Calculated properties

| crystal | symmetry | system | experiment | functional | remark | result |
|---|---|---|---|---|---|---|
| hexagonal WNiB (tungsten nickel boride) | P-62m | - | - | DFT-r2SCAN | - | formation energy -0.28 eV per atom |
| tetragonal Mn-Rh-Ir compound MnRhIr(103) | P4/mmm | - | - | DFT-r2SCAN | - | surface energy 2.54 J/m² |
| alpha-calcium chromite | - | - | - | r2SCAN+U | - | gain of a spin spiral over the lowest collinear order 0.0 meV per magnetic atom; twist of the spin spiral 0 ° per nm; angle from collinear of the spiral's nearest spins that turn 0.00 °; share of a twist's cost that competing couplings take away 20 % |
| ThSb | Pm-3m | - | bulk modulus 99 GPa (8-coordinate, high-pressure phase) | DFT-r2SCAN | - | bulk modulus 83 GPa |
| Ti2RuO6 | P-421m | - | - | a test of r2SCAN+U's magnetic order (no splitting calculated) | not an altermagnet, but too close in energy to one to be ranked | mean altermagnetic splitting in HSE06 0.000 eV |
| TiAlSc₁₆Fe₃Cu₁₅O₃₈N | Cm, #8 | - | - | r2SCAN+U | - | bulk modulus 158 GPa |
| orthorhombic Nd-Pd-Pb compound Nd<sub>2</sub>PdPb | Pnma | - | - | DFT-r2SCAN | - | density 8.86 g/cm³; energy above competing phases 53 meV/atom; states at Fermi level 0.60 per eV per atom |
| MnIr2 | P-3m1 | - | - | DFT-r2SCAN | - | net magnetic moment 0.00 μB per atom |
| tetragonal Ti<sub>3</sub>N<sub>3</sub>Te | P4/mmm | treated as non-magnetic | - | DFT-r2SCAN | - | density 5.81 g/cm³; cohesive energy 5.96 eV/atom; states at Fermi level 0.358 per eV per atom |
| orthorhombic Cs<sub>2</sub>SiAs<sub>2</sub> | Ibam | - | volume 35.06 Å³/atom (diffraction) | DFT-r2SCAN | - | volume 36.2 Å³ per atom |
| orthorhombic BiSc<sub>2</sub>O<sub>5</sub> (bismuth scandium oxide) | Amm2 | treated as non-magnetic | - | r2SCAN+rVV10 | - | formation energy -2.79 eV per atom |
| orthorhombic Sr<sub>5</sub>P<sub>2</sub>O<sub>2</sub> | Pbcm | - | - | DFT-r2SCAN | - | formation energy -2.01 eV per atom |